DFT results

Fe2Co2N (P4/mmm) / LDA / density of electronic states g(E) within roughly 0.2 eV on either side of the Fermi level 1.084 states/eV per atom / spin polarization around the Fermi energy -22.48 % / largest atomic spin magnetic moment 2.154 μB
MgAg2In (Fm-3m) / LDA / density of electronic states g(E) within roughly 0.2 eV on either side of the Fermi level 0.196 states/eV per atom / Fermi-surface average of vF 14.50 10⁵ m/s
ZrMoN2 (P-3m1), ε_[0001] = -2%, uniaxial / PBE / density of electronic states g(E) within roughly 0.2 eV on either side of the Fermi level 0.355 states/eV per atom
SbVS4 (P3m1), -1% (0001) biaxial strain / vdW-DF-cx / density of electronic states g(E) within roughly 0.2 eV on either side of the Fermi level 0.467 states/eV per atom / spin polarization around the Fermi energy 41.64 % / largest atomic spin magnetic moment 1.189 μB
TiAu2 (I4/mmm) / PBE / density of electronic states g(E) within roughly 0.2 eV on either side of the Fermi level 0.585 states/eV per atom / Fermi-surface average of vF 2.339 10⁵ m/s / spin polarization around the Fermi energy 43.63 % / largest atomic spin magnetic moment 0.275 μB
MoReTe4, ultrathin sheet / LDA / density of electronic states g(E) within roughly 0.2 eV on either side of the Fermi level 0.352 states/eV per atom
NbTi (Pm-3m) / PBE+SOC / density of electronic states g(E) within roughly 0.2 eV on either side of the Fermi level 2.042 states/eV per atom / Fermi-surface average of vF 3.716 10⁵ m/s
NiSc (Pm-3m), -3% (001) biaxial strain / LDA (remark: doubtful: the k-mesh, or the interpolation on it, may be too coarse) / density of electronic states g(E) within roughly 0.2 eV on either side of the Fermi level 0.628 states/eV per atom
Hg2AsCl (P3m1) / LAK / density of electronic states g(E) within roughly 0.2 eV on either side of the Fermi level 0.160 states/eV per atom
NaInZr2O6 (P4/mmm) / PBE (remark: doubtful) / density of electronic states g(E) within roughly 0.2 eV on either side of the Fermi level 0.085 states/eV per atom
NiFe (R-3m), -1% uniaxial strain along [11-20] / PBEsol / density of electronic states g(E) within roughly 0.2 eV on either side of the Fermi level 0.918 states/eV per atom / Fermi-surface average of vF 3.420 10⁵ m/s / spin polarization around the Fermi energy -43.57 % / largest atomic spin magnetic moment 2.364 μB / total energy per atom referenced to zero strain 0.803 meV per atom / uniaxial stress (+ tensile, − compressive) -2.290 GPa [experiment: unstrained NiFe (alloy, Fm-3m): ordered moment 2.6 μB (for Fe, neutron diffuse scattering)]
VNbMo2 (P2/m) / PBEsol / density of electronic states g(E) within roughly 0.2 eV on either side of the Fermi level 0.717 states/eV per atom / Fermi-surface average of vF 5.319 10⁵ m/s
fcc Ir (Fm-3m) / PBEsol / density of electronic states g(E) within roughly 0.2 eV on either side of the Fermi level 0.898 states/eV per atom / Fermi-surface average of vF 8.019 10⁵ m/s / Tm 2627 K [experiment: melting point 2443 °C (fcc)]
InSb (P4/mmm) / PBE / density of electronic states g(E) within roughly 0.2 eV on either side of the Fermi level 0.521 states/eV per atom / Fermi-surface average of vF 9.363 10⁵ m/s
rock-salt ZrN (Fm-3m) / r²SCAN / density of electronic states g(E) within roughly 0.2 eV on either side of the Fermi level 0.328 states/eV per atom / Fermi-surface average of vF 10.37 10⁵ m/s
MnO (P42/mmc), on the lattice of CuO / LDA / density of electronic states g(E) within roughly 0.2 eV on either side of the Fermi level 0.804 states/eV per atom / Fermi-surface average of vF 1.850 10⁵ m/s / spin polarization around the Fermi energy -62.21 % / largest atomic spin magnetic moment 2.833 μB [experiment: unstrained MnO (rocksalt with rhombohedral distortion below the Neel temperature, Fm-3m): ordered moment 4.892 μB (for Mn)]
Au2PdIn (P4/mmm), -3% biaxial strain in the (001) plane / PW91 / density of electronic states g(E) within roughly 0.2 eV on either side of the Fermi level 0.406 states/eV per atom / Fermi-surface average of vF 7.386 10⁵ m/s
Pt3Ni3Sn2 (P-4m2), ε_[110] = -1.6%, uniaxial / vdW-DF-cx (remark: doubtful) / density of electronic states g(E) within roughly 0.2 eV on either side of the Fermi level 0.393 states/eV per atom
VTaC2 (R-3m), ε_biax = +3% in the (10-10) plane, all other strains zero / PBE / density of electronic states g(E) within roughly 0.2 eV on either side of the Fermi level 0.460 states/eV per atom / Fermi-surface average of vF 4.384 10⁵ m/s / mean in-plane stress σ∥ (positive = tensile) 19.29 GPa
KBiO3 (Pm-3m), fixed KNbO3 cell / PBE (remark: doubtful) / density of electronic states g(E) within roughly 0.2 eV on either side of the Fermi level 0.187 states/eV per atom
Ta2NbW3 (Cmmm), +2% biaxial strain in the (001) plane / LDA / density of electronic states g(E) within roughly 0.2 eV on either side of the Fermi level 0.716 states/eV per atom
NiAs-type MoN (P63/mmc), -1.5% uniaxial strain along [1-100] / PBEsol / density of electronic states g(E) within roughly 0.2 eV on either side of the Fermi level 0.484 states/eV per atom / Fermi-surface average of vF 6.776 10⁵ m/s
ZnPb2 (I4/mcm), fixed ZnIn2 cell / LDA / density of electronic states g(E) within roughly 0.2 eV on either side of the Fermi level 0.392 states/eV per atom
CdSiSeTe2 (R3m) / r2SCAN+rVV10 (remark: doubtful: the k-mesh, or the interpolation on it, may be too coarse) / density of electronic states g(E) within roughly 0.2 eV on either side of the Fermi level 0.426 states/eV per atom